| Compound | Symmetry | Case | measured | Method | Remark | Result |
|---|---|---|---|---|---|---|
| LaPtI | P-3m1 | - | - | rVV10 | - | volume 33.2 Å³ per atom |
| monoclinic ordered Sn0.125Ge0.875Se | Cm | - | - | PET-OMat-S (machine-learned potential) | doubtful: it includes the strain energy of another functional's geometry | ΔEf -0.24 eV atom⁻¹ |
| clausthalite (lead selenide) | - | Pd dopant on a Pb site, 1 in 16 | - | r²SCAN+rVV10 | - | ΔE_sub 2.24 eV |
| YIrGa | Pnma | (001) surface, 3.8 Å film | - | HSE | doubtful: it includes the strain energy of another functional's geometry | γ_surf 1.30 J m-2 |
| orthorhombic Zn7Se6Te | Imm2 | neutral interstitial Cu, 28-atom cell, from the pure elements | - | r²SCAN+rVV10 | - | formation energy 2.70 eV |
| tetragonal triiron aluminide(100) | I4/mmm | 8.0 Å film | - | HISS | doubtful: the run may have ended in a false, metastable or unconverged electronic or spin state | DOS near EF (about ±0.2 eV) 0.228 states/eV per atom; spin polarization ratio near the Fermi energy 27.55 % |
| rhombohedral Nb3MoS7Se | R3m | neutral S-site vacancy (site 1 of 7), 36-atom cell | - | r²SCAN+rVV10 | - | mean radial shift ⟨Δr⟩ of the defect's first neighbours (negative if inward) 0.080 Å; maximum host-atom displacement Δr_max 0.200 Å |
| monoclinic ordered Cd0.6Hg0.4Se0.6S0.4 | Cm | - | - | Stillinger-Weber (force field) | - | volume 26.7 Å³ per atom |
| tetragonal Mg4Au3Ga | P4/mmm | - | - | PET-OMat-S (machine-learned potential) | - | ΔEf -0.50 eV atom⁻¹ |
| orthorhombic Mg3SSe2(100) | Immm | 5.7 Å film | - | r²SCAN | - | calculated E_gap 0.89 eV |
| tetragonal La2PdCu3As4 | P-4m2 | Y dopant on a La site, 1 in 8 | - | HSE | - | DOS near EF (about ±0.4 eV) 0.173 states/eV per atom |
| cubic Ni3Sb | Pm-3n | Pb dopant on a Sb site, 1 in 8 | - | r²SCAN-L | doubtful: it includes the strain energy of another functional's geometry | ΔE_sub 1.28 eV |
| trigonal AuCu5Sn6(11-20) | P-31m | 10.8 Å film | - | BLYP | doubtful: it includes the strain energy of another functional's geometry | γ_surf 0.58 J m-2 |
| cubic InNiGe(110) | F-43m | 8.4 Å film | - | HSE | - | work function φ 4.54 eV |
| cuprite cuprous oxide(311) | - | 5.1 Å film | Cu2O (cuprite, Pn-3m): electron affinity = 3.1 eV (300 K, approximate value) | vdW-DF2 | - | EA 4.98 eV |
| BaIr2 | P4332 | (001) surface, 10.0 Å film | - | GGA-PBEsol | - | work function φ 3.48 eV |
| monoclinic ordered Ge0.5Si0.5O2(010) | Pc | 21.2 Å film | - | HSE06@PBE | - | VBM depth below vacuum 9.39 eV |
| tetragonal Ta2Ni3(110) | P4/nmm | 8.9 Å film | - | HSE | - | DOS near EF (about ±0.2 eV) 0.427 states/eV per atom |
| Y3Sc4N7 | R-3m | neutral Y vacancy (site 1 of 2), 42-atom cell, from the pure elements | - | GGA-PBEsol | doubtful: it relaxed to a cell whose proportions differ from the given one's by over 8% | formation energy 8.72 eV |
| Fe3Ge | Pm-3m | - | ordered moment = 2.2 μB (for Fe, magnetization and Mossbauer spectroscopy) | HISS | - | DOS near EF (about ±0.4 eV) 0.358 states/eV per atom; spin polarization ratio near the Fermi energy -31.74 %; highest spin moment of any atom 3.053 Bohr magnetons |
| trigonal AlGeP(11-20) | P3m1 | 9.8 Å film | - | HSEsol | - | calculated lowest direct bandgap 0.930 eV |
| orthorhombic Sc2Pt2Ga(100) | Immm | 4.2 Å film | - | r²SCAN | - | DOS near EF (about ±0.2 eV) 0.748 states/eV per atom |
| hexagonal Hf4AuZnN2(11-20) | P-6m2 | 8.0 Å film | - | HSE | - | calculated E_gap 0.00 eV |
| rhombohedral Ca2BiTaO6 | R-3 | Pb dopant on a Bi site, 1 in 4 | - | r²SCAN | - | cell parameter a 5.862 Å; c 14.15 Å; average distance from the dopant site to its 6 nearest neighbors 2.349 Å; relative variation of the volume per atom -0.183 % |